[SevenNet-l3i5 (machine-learned potential)] SrAl2ZrO6 (R32): formation energy = -2.97 eV/atom
[vdW-DF-cx] GeBi2Sb2S7 (P3m1) (remark: doubtful: it includes the strain energy of another functional's geometry): formation energy = -0.43 eV/atom
[DFT-PBEsol] LiCuCl2 (Pmn21): formation energy = -1.14 eV/atom
[DFT-PBE] ZrCo3B2 (P6/mmm): formation energy = -0.57 eV/atom
[PET-MAD-S 1.6 (machine-learned potential)] TaWAl6 (C2/m): formation energy = -0.30 eV/atom
[DFT-PBE] MnPt2Ni9 (P4/mmm): formation energy = -0.08 eV/atom
[DFT-PBE] M-YTaO4: formation energy = -3.26 eV/atom [experiment: formation enthalpy -2067 kJ/mol (powder, 298 K, oxide melt solution calorimetry)]
[MACE-MPA-0 (machine-learned potential)] orthorhombic MgSiN2 (Pna21): formation energy = -1.24 eV/atom
[PBE+U] K2CdCrF7 (Imma): formation energy = -2.97 eV/atom
[PET-OMAD-S (machine-learned potential)] GeSn3C4 (Pmm2) (remark: doubtful: it includes the strain energy of another functional's geometry): formation energy = 0.72 eV/atom
[DFT-PBEsol] InGa3AlSbAs4 (Cm): formation energy = -0.24 eV/atom
[PET-MAD-S 1.6 (machine-learned potential)] PbSe (P63/mmc) (remark: doubtful: it includes the strain energy of another functional's geometry): formation energy = -0.65 eV/atom [experiment: PbSe (Fm-3m): formation enthalpy -100.3 kJ/mol, or -0.5198 eV/atom (single crystal, from cell data at 490-600 K, recalculated to 298.15 K, electrochemical cell)]
[DFT-PBE] Ta3Al2C3Si2 (R3m) (remark: doubtful: it includes the strain energy of another functional's geometry): formation energy = -0.32 eV/atom
[DFT-PBEsol] Al4TeSeS2 (Fmm2) (remark: doubtful: it relaxed to a cell whose proportions differ from the given one's by over 8%): formation energy = -0.43 eV/atom
[PET-MAD-S 1.6 (machine-learned potential)] Hg3Bi2 (Pn-3m): formation energy = 0.27 eV/atom
[MACE-MPA-0 (machine-learned potential)] Cu3Zn2O5 (R-3m): formation energy = -0.86 eV/atom